[r²SCAN+rVV10] RbSnIBr2 (P4/mbm): ΔHf = -1.20 eV/atom
[HSE] CaBe2N2 (I4/mcm, #140): volume per atom = 10.5 Å³/atom; vs measured: volume = 10.64 Å³/atom (diffraction)
[GGA-PBE] SrAg2 (Fd-3m, #227): ΔHf = -0.23 eV/atom
[HSE] BiIrS (Pca21, #29): theoretical energy band gap = 1.26 eV
[GGA-PBE] NaReO4 (P-43m, #215): net magnetic moment μ = 0.00 μ_B/atom
[GGA-PBE] Fe2MoO6 (P42/mmc, #131): density = 1.67 g cm⁻³, energy of cohesion = 5.33 eV/atom
[GGA-PBE] V5B2P (I4/mcm): G = 191 GPa, modulus of elasticity in tension = 453 GPa
[GGA-PBE] Sc2Mg5Pt5Sn3 (C2): volume per atom = 21.6 Å³/atom